DFT-r2SCAN gives Pb4SSe2Te [P2/m] (-1.6% biaxial strain in the (001) plane) a distance from sulfur to the furthest atom in its first coordination sphere of 3.063 Å and a strain along the (001) plane normal of 1.663 %.

DFT-r2SCAN predicts that PbSSe2TeZn3 [#8] has a lowest zone-center optical phonon frequency (negative if imaginary) of 54.60 cm^-1, a direction-averaged optical dielectric constant of 7.872 and a polarization-averaged long-wavelength refractive index of 2.806.

DFT-PBEsol gives Ag2SnZn [#119] (remark: without LO-TO splitting) an ω_max(Γ) of 148 cm^-1.

DFT-PBEsol gives AgCuAl [Cc] an average volume per atom of 14.2 Å3/atom.

DFT-PBEsol gives TiRh4 [I4/mmm] a calculated band-gap energy of 0.00 eV.

rev-vdW-DF2 gives As4BeCdGe2 [#82] (remark: doubtful) an electron effective mass of 0.04 mₑ.

DFT-PBEsol gives MgBeGe2As4 [I-4] a lowest zone-center optical phonon frequency (negative if imaginary) of 74.03 cm^-1.

rev-vdW-DF2 gives AsKO5Zr [#15] (remark: doubtful: it includes the strain energy of another functional's geometry) a ΔE_f of -2.39 eV atom⁻¹.

DFT-HSE06 gives chalcopyrite AgAlSe2 [I-42d] a calculated E_g^dir of 2.326 eV. Measurements on AgAlSe2 (I-42d) find a band gap of 2.55 eV (chalcopyrite).

DFT-PBEsol predicts that rock-salt NZr ((111) plane strained biaxially by -1.5%) has an average volume per atom of 11.6 Å3/atom. In the lab, unstrained NZr (Fm-3m) shows a volume of 11.99 Å³/atom (diffraction).

DFT-r2SCAN gives AsOSe [#139] (remark: without LO-TO splitting) an ω_max(Γ) of 388 cm^-1.

DFT-PBEsol gives MoO12Y6 [#148] (+3% uniaxial strain parallel to [11-20]) an average volume per atom of 13.4 Å3/atom.